{"compound": "rhombohedral BiFeO3", "space_group": "R3c, no. 161", "system": "uniaxial [0001] strain of +1%", "method": "rSCAN", "remark": "not the ground state", "maximum site-projected spin moment [μB]": 4.121, "strain energy E_s [meV atom⁻¹]": 0.413, "uniaxial stress (tension positive) [GPa]": 1.287, "observed": "unstrained BiFeO3 (perovskite, R3c): ordered moment = 3.7 μB (for Fe, neutron diffraction)"}
{"compound": "Sc2Se2Te", "system": "nanosheet, isotropic in-plane strain of +2.4%", "method": "DFT (LDA)", "computed band gap [eV]": 1.14}
{"compound": "Ir3Pt", "space_group": "Pm-3m, no. 221", "method": "DFT (PBEsol)", "cell volume per atom [Å³/atom]": 14.3}
{"compound": "ScTe", "space_group": "Fm-3m, no. 225", "method": "DFT (PBE)", "stiffness matrix element C44 [GPa]": 13.75}
{"compound": "BaHg", "space_group": "Pm-3m", "method": "PET-OMAD-S (machine-learned potential)", "isotropic shear modulus μ (Hill approximation) [GPa]": 14.06, "E_VRH [GPa]": 35.88, "stiffness matrix element C11 [GPa]": 41.98, "stiffness matrix element C12 [GPa]": 18.97, "stiffness matrix element C44 [GPa]": 16.08, "Poisson's ratio (Voigt–Reuss–Hill average)": 0.276}
{"compound": "Mg2N4SiSn", "space_group": "I-4, no. 82", "method": "PET-OMAD-S (machine-learned potential)", "cell volume per atom [Å³/atom]": 12.2}
{"compound": "AsBaCa2P", "space_group": "P4mm, no. 99", "method": "DFT (PBEsol)", "cell volume per atom [Å³/atom]": 35.3}
{"compound": "cassiterite (O2Sn)", "method": "DFT (LDA)", "isotropic shear modulus μ (Hill approximation) [GPa]": 72.85, "E_VRH [GPa]": 194.0, "stiffness matrix element C11 [GPa]": 210.7, "stiffness matrix element C12 [GPa]": 179.5, "stiffness matrix element C13 [GPa]": 146.6, "observed": "shear modulus = 101.8 GPa (cassiterite (rutile structure), 298 K, isotropic average), Young's modulus = 233 GPa, C11 = 261.7 GPa (single crystal), C12 = 177.2 GPa (cassiterite (rutile structure), 298 K), C13 = 155.5 GPa (cassiterite (rutile structure), 298 K)"}
{"compound": "CoIr2Ru3", "space_group": "C2/m, no. 12", "method": "PET-OMat-S (machine-learned potential)", "isotropic shear modulus μ (Hill approximation) [GPa]": 184.5, "E_VRH [GPa]": 452.2, "Poisson's ratio (Voigt–Reuss–Hill average)": 0.226, "polycrystalline longitudinal elastic wave velocity v_l [km s⁻¹]": 5.843, "isotropic aggregate V_S [km s⁻¹]": 3.478, "Debye temperature (elastic) [K]": 480.9}
{"compound": "Mo2ReS8Ta", "space_group": "Pmm2, no. 25", "method": "HSE06@PBE", "computed minimum direct energy gap [eV]": 1.903}
{"compound": "Al2Ba", "space_group": "Fd-3m, no. 227", "method": "DFT (PBE)", "DOS near E_F (about ±0.2 eV) [states/eV per atom]": 0.570, "isotropic shear modulus μ (Hill approximation) [GPa]": 31.40, "E_VRH [GPa]": 75.55, "stiffness matrix element C11 [GPa]": 82.34, "stiffness matrix element C12 [GPa]": 22.40, "stiffness matrix element C44 [GPa]": 32.40}
{"compound": "theta-Al2O3", "system": "uniaxial [010] strain of -0.5%", "method": "DFT (PBE)", "lowest zone-center optical phonon frequency (negative if imaginary) [1/cm]": 188.1}
{"compound": "As4GaIn3", "space_group": "R3m, no. 160", "system": "+0.8% (0001) biaxial strain", "method": "DFT (r2SCAN)", "remark": "doubtful: the gap is so narrow that the bands may be crossed or inverted", "computed minimum direct energy gap [eV]": 0.075, "observed": "unstrained In0.75Ga0.25As (alloy, F-43m): band gap = 0.57 eV (12 K, band-to-band photoluminescence peak)"}
{"compound": "Ga3In2Sb5", "space_group": "R3m, no. 160", "method": "vdW-DF2", "formation energy [eV atom⁻¹]": -0.14}
{"compound": "S3Te2Zn5", "space_group": "C2, no. 5", "method": "Stillinger-Weber (force field)", "cell volume per atom [Å³/atom]": 23.3}
{"compound": "Mn3Ge", "space_group": "Pm-3m", "method": "DFT (LDA)", "DOS near E_F (about ±0.2 eV) [states/eV per atom]": 1.158, "Fermi velocity averaged over the Fermi surface [10⁵ m/s]": 1.896, "DOS spin polarization near E_F [%]": 66.32, "maximum site-projected spin moment [μB]": 1.562, "observed": "Mn3Ge (D0_19, P63/mmc): ordered moment = 2.4 μB (for Mn, 77 K, composition Mn3.4Ge)"}
{"compound": "Co5Ir", "space_group": "Amm2, no. 38", "system": "at p = 6 GPa", "method": "DFT (PBE)", "d_max from Ir to its first coordination shell [angstrom]": 2.572, "relative volume variation [%]": -2.563}
{"compound": "BFe", "space_group": "Pnma, no. 62", "method": "DFT (PBE)", "remark": "doubtful: it includes the strain energy of another functional's geometry", "formation energy [eV atom⁻¹]": -0.37, "observed": "formation enthalpy = -71.13 kJ/mol (298 K)"}
{"compound": "B2 YZn", "space_group": "Pm-3m", "method": "DFT (PBEsol)", "DOS near E_F (about ±0.2 eV) [states/eV per atom]": 1.142, "Fermi velocity averaged over the Fermi surface [10⁵ m/s]": 2.914, "isotropic shear modulus μ (Hill approximation) [GPa]": 34.77, "E_VRH [GPa]": 88.77, "stiffness matrix element C11 [GPa]": 95.75, "stiffness matrix element C12 [GPa]": 51.50, "observed": "C11 = 94 GPa, C12 = 46.5 GPa (single crystal, single-crystal measurement)"}
{"compound": "Se2TaTe2W", "space_group": "P-6m2, no. 187", "system": "uniaxial [1-100] strain of -3%", "method": "optB88-vdW", "cell volume per atom [Å³/atom]": 24.5}
{"compound": "NaNi2", "space_group": "Fd-3m, no. 227", "method": "DFT (PBEsol)", "cell volume per atom [Å³/atom]": 13.5}
{"compound": "Na4TeO5", "space_group": "P-1", "system": "at 12 GPa", "method": "DFT (PBE)", "cell volume per atom [Å³/atom]": 11.1, "observed": "Na4TeO5 (P-1) at ambient pressure: volume = 11.88 Å³/atom (diffraction)"}
{"compound": "chalcopyrite As2CdSn", "method": "DFT (r2SCAN)", "lowest zone-center optical phonon frequency (negative if imaginary) [1/cm]": 44.60}
{"compound": "B2 MoW", "method": "RPBE", "DOS near E_F (about ±0.2 eV) [states/eV per atom]": 0.543, "Fermi velocity averaged over the Fermi surface [10⁵ m/s]": 6.005}